DFT results

trigonal Ni$_2$Hf$_3$S$_6$ (P31m)
functional: r²SCAN
density ρ: 7.06 g/cc
decomposition energy ΔE$_d$ (compound minus competing phases): 18 meV per atom
cohesive energy per atom: 5.65 eV/atom

rhombohedral Fe$_4$Co$_3$ (R$\bar{3}$m)
functional: r²SCAN
net spin moment: 2.37 μB/atom

triclinic Nb$_4$MoO$_{13}$ (P1)
functional: r²SCAN
bulk modulus K: 155 GPa

orthorhombic ordered NiGe$_{0.5}$Si$_{0.5}$ (Pmn2$_1$), H in an interstitial position
functional: LDA
binding energy of an extra hydrogen atom to the host lattice: -0.64 eV
relaxation volume Ω$_{rel}$ of an interstitial hydrogen atom: 3.1 Å³
net spin moment change of the simulation cell after inserting one hydrogen atom: 0.00 μ_B

orthorhombic PbSm2ZrO7 (#40)
functional: HSE06
remark: 4f levels left out
calculated min. direct gap: 3.82 eV

CrB-type calcium monosilicide
functional: r²SCAN
density ρ: 2.39 g/cc
decomposition energy ΔE$_d$ (compound minus competing phases): -63 meV per atom
cohesive energy per atom: 3.99 eV/atom
electronic density of states at the Fermi level N(E$_F$): 0.37 per eV per atom
observed: density = 2.39 g/cm³

hexagonal AlO(OH) (aluminum oxyhydroxide) (P6$_3$mc)
functional: HSE06
calculated min. direct gap: 8.05 eV

orthorhombic MgMoO$_4$ (magnesium molybdate) (Cmcm)
functional: r²SCAN
mean atomic volume: 13.1 A^3/atom
observed: MgMoO4 (C2/m): volume = 13.23 Å³/atom (293 K, diffraction)

tetragonal Ti$_5$N$_4$(310) surface (I4/m)
functional: r²SCAN
work function: 2.98 eV

orthorhombic Ta$_{15}$C$_{13}$ (Immm)
functional: r²SCAN
bulk modulus K: 315 GPa

CaYHf8C3N7 (P2/m), (113) surface
functional: r²SCAN
remark: on (113), with the saddle 0.39 eV below the gas
DFT-r2SCAN reaction barrier for NH$_3$ dissociation starting from the free molecule and clean surface: 0.00 eV

cubic Rh$_4$GeO$_8$ (F$\bar{4}$3m)
functional: HSE06
mean atomic volume: 11.6 A^3/atom

Ni2GaAl (Fm-3m), interstitial H
functional: r²SCAN
remark: in a cell of 16 atoms
binding energy of an extra hydrogen atom to the host lattice: -0.90 eV
relaxation volume Ω$_{rel}$ of an interstitial hydrogen atom: 3.9 Å³

hexagonal RbKAgSeCl (P6$_3$mc)
functional: r2SCAN+rVV10
calculated min. direct gap: 0.99 eV

tetragonal KIr$_2$B$_2$(001) surface (I4/mmm)
functional: RPBE
DFT (RPBE) adsorption energy for O*: -1.31 eV
adsorption energy of CO calculated with the RPBE functional: -0.70 eV
RPBE adsorption energy difference ΔE_O − ΔE_CO: -0.61 eV

Na3LiMg2Zn2F12 (I41/acd)
functional: r²SCAN
formation energy: -3.10 eV/atom